formula  space group  case  functional  remark  result  observed
AgSeF5  Cc  O substituting for F (site 5 of 5), 1 in 20  DFT-HSE06  doubtful  total magnetization of the cell 0.000 Bohr magnetons; largest atomic spin magnetic moment 0.001 Bohr magnetons  -
ordered WS$_{0.25}$Te$_{1.75}$  Pm, #6  Te-site As (site 6 of 7), substituted fraction x = 1/14  r2SCAN+rVV10  doubtful: the moment doesn't fit the electron count, so bands are partly filled on this k-mesh  total magnetization of the cell 0.750 Bohr magnetons; largest atomic spin magnetic moment 0.146 Bohr magnetons  -
half-Heusler BiNiZr  -  Ni-site Pt, substituted fraction x = 1/8  DFT-r2SCAN  -  density of electronic states g(E) within roughly 0.4 eV on either side of the Fermi level 0.638 states/eV per atom  -
SZn  Cm, #8  Zn-site Si (site 2 of 5), substituted fraction x = 1/15  DFT-PBEsol  doubtful: this method may have relaxed the cell to another structure than the given one  substitution energy 2.9 eV  -
(010) CrLaS$_3$ surface  Pnma, #62  7.5 Å thick  DFT-HSE06  -  largest atomic spin magnetic moment 2.918 Bohr magnetons  -
LiTiNO  Pmmn  neutral Li vacancy, 32-atom cell  DFT-r2SCAN  -  average outward breathing displacement of the defect's nearest neighbours 0.049 Å; max. displacement of host atoms 0.083 Å  -
zinc-blende BePo  F-43m  -  revTPSS  -  volume 25 A^3/atom  -
O$_7$PbTi$_3$  P2$_1$/m, #11  Ti-site vanadium (site 3 of 3), substituted fraction x = 1/12  r2SCAN+rVV10  -  total magnetization of the cell 1 Bohr magnetons  -
HfZr2Rh3  Immm  -  DFT-PBEsol  -  lowest zone-centre optic mode frequency (negative when imaginary) 96.93 cm^-1  -
(010) NbO$_5$Ta surface  P2$_1$/m, #11  7.7 Å thick  DFT-r2SCAN  -  surface energy per unit area 0.8 J/m^2  -
As$_4$HfPd$_4$Zr$_2$  P1, #1  neutral As-site vacancy (site 2 of 4), 33-atom host supercell, chemical potentials taken from the elemental phases  DFT-PBEsol  -  E$_{form}$ 3.4 eV  -
Al$_2$Ga$_2$N$_3$P  Cmm2, #35  neutral Al antisite on the Ga site, 32-atom host supercell, chemical potentials taken from the elemental phases  DFT-HSE06  -  E$_{form}$ -1.3 eV  -
Co$_3$Rh  P4/mmm, #123  -  MACE-MPA-0 (machine-learned potential)  -  lowest zone-centre optic mode frequency (negative when imaginary) 123.6 cm^-1  -
BaAg2SiSe2Te2  C2  Cl substituting for Se, 1 in 8  SCAN+rVV10  -  calculated widest DOS gap near the Fermi level E$_F$ 0.742 eV; calculated energy gap between occupied and unoccupied states 0.000 eV  -
alpha-BeO  -  Be-site Sb, substituted fraction x = 1/24  DSH  doubtful: the run may have ended in a false, metastable or unconverged electronic or spin state  calculated widest DOS gap near the Fermi level E$_F$ 2.907 eV; calculated energy gap between occupied and unoccupied states 0.000 eV  undoped BeO (wurtzite, P63mc): band gap 10.6 eV
(100) K$_3$O$_4$V surface  I$\bar{4}$2m, #121  5.6 Å thick  HISS  -  calculated E$_g$^dir 4.542 eV  -
(010) CdHRb$_2$Sb surface  P2$_1$/m, #11  7.1 Å thick  HISS+SOC  -  calculated E$_g$^dir 1.625 eV  -
I$_2$OTh  R3m, #160  2D form, 1 ML  TASK  -  calculated electronic band gap 2.6 eV  -
beta-BaO$_{14}$P$_4$V$_2$  -  O-site F (site 5 of 7), substituted fraction x = 1/28  DFT-PBEsol  -  cell parameter a 6.227 Å; b lattice parameter 6.276 Å; lattice parameter c 7.924 Å; average distance from the dopant atom to the nearest neighboring atom 1.621 Å; relative change in volume per atom 1.575 %  -
AgBiZn  C2/m, #12  -  DFT-r2SCAN  -  cell parameter a 8.064 Å; b lattice parameter 4.608 Å; lattice parameter c 8.107 Å  -
(110) Au$_5$Ca$_4$In surface  P4/mmm, #123  5.0 Å thick  HISS  -  calculated electronic band gap 0.0 eV  -
(001) NiPd surface  C2/m, #12  4.3 Å thick  DFT-PBEsol  -  surface energy per unit area 2.1 J/m^2  -
hexagonal YH3O3  P63/m  Sr substituting for Y, 1 in 4  vdW-DF-cx  doubtful: the moment doesn't fit the electron count, so bands are partly filled on this k-mesh  total magnetization of the cell 0.708 Bohr magnetons; largest atomic spin magnetic moment 0.067 Bohr magnetons  -
Cr$_4$CuGaS$_8$  F$\bar{4}$3m, #216  neutral Cu antisite on the S site (next to 3 Cr and 1 Cu), supercell of 28 atoms  r2SCAN+rVV10  not the ground state; doubtful: the moment doesn't fit the electron count, so bands are partly filled on this k-mesh  total magnetization of the cell 24.21 Bohr magnetons; largest atomic spin magnetic moment 2.979 Bohr magnetons  -